Calculated properties

crystal & space group & system & experimental value & theory & remark & result \\
\hline
La$_2$MgO$_4$ & Cmce, orthorhombic & - & - & DFT-r2SCAN & - & ΔH$_f$ -3.5 eV atom⁻¹ \\
TiLiNa$_2$Cl$_6$ & P$\bar{3}$m1, trigonal & - & - & DFT-PBEsol & - & volume per atom 24 Å³ per atom \\
15R-ZnS & R3m, rhombohedral & (0001)-plane biaxial strain: +1.5% & unstrained ZnS (15R, R3m): a = 3.82, c = 46.8 Å (hexagonal axes); unstrained ZnS (phase not stated): density 4.06 g/cm³ (single crystal, synthetic) & DFT-r2SCAN & - & length of lattice vector a 3.865 Å; unit-cell parameter c 46.32 Å; mass density 4.051 g/cm3; mean nearest-neighbour distance 2.340 Å; shortest S nearest-neighbour distance 2.337 Å; longest center-to-vertex distance in the S coordination polyhedron 2.355 Å \\
Ru$_2$Co$_7$Y$_3$ & R$\bar{3}$m, rhombohedral & - & - & DFT-PBEsol & - & electronic density of states near the Fermi level (within about 0.4 eV) 1.413 states/eV per atom; spin polarization P close to the Fermi level -27.57 %; highest spin moment of any atom 1.194 μ_B \\
C$_{24}$H$_{20}$Si & P$\bar{4}$2$_1$c, tetragonal & - & - & r2SCAN+D3(BJ)-ATM & - & computed bandgap 4.3 eV \\
Sn$_4$Mn$_4$YLa$_2$ & Immm, orthorhombic & under an applied pressure of 4 GPa & - & DFT-PBEsol & not the ground state & volume per atom 21 Å³ per atom \\
Al$_6$C$_3$N$_2$ & R$\bar{3}$m, rhombohedral & -0.5% [1$\bar{1}$00] uniaxial strain & unstrained Al6C3N2 (R-3m): volume 11.08 Å³/atom (diffraction) & DFT-PBEsol & - & volume per atom 11 Å³ per atom \\
rhombohedral RuBi2AlO6 & R-3, rhombohedral & - & - & MACE-MPA-0 (machine-learned potential) & without LO-TO splitting & highest optical phonon frequency at Γ 578 cm^-1 \\
In$_2$Zn$_2$S$_2$Se$_3$ & P$\bar{3}$m1, trigonal & - & - & DFT (LDA) & - & computed lowest direct band-gap energy E$_{dir}$ 0.349 eV \\
HfY$_4$N$_5$ & I4/m, tetragonal & - & - & DFT-HSE06 & - & computed bandgap 0.0 eV \\
Sc4Ir3 & R-3m & - & - & vdW-DF2 & doubtful: it includes the strain energy of another functional's geometry & ΔH$_f$ -1.0 eV atom⁻¹ \\
Al$_6$CuTi$_2$Pt$_3$ & Cmmm, orthorhombic & - & - & DFT-r2SCAN & - & volume per atom 15 Å³ per atom \\
HfPo & Fm$\bar{3}$m, cubic & - & - & WC & doubtful & Fermi velocity averaged over the Fermi surface 5.326 10⁵ m/s \\
ZrCrNb2C4 & C2/m & - & - & DFT-PBEsol & - & computed bandgap 0.0 eV \\
CdNaF$_3$ & Pm$\bar{3}$m, cubic & - & - & DFT-PBEsol & without LO-TO splitting & highest optical phonon frequency at Γ 462 cm^-1 \\
MoSi2-type Au2Al & I4/mmm & - & - & DFT-PBEsol & - & mass density 14.46 g/cm3; mean nearest-neighbour distance 2.723 Å; length of lattice vector a 3.329 Å \\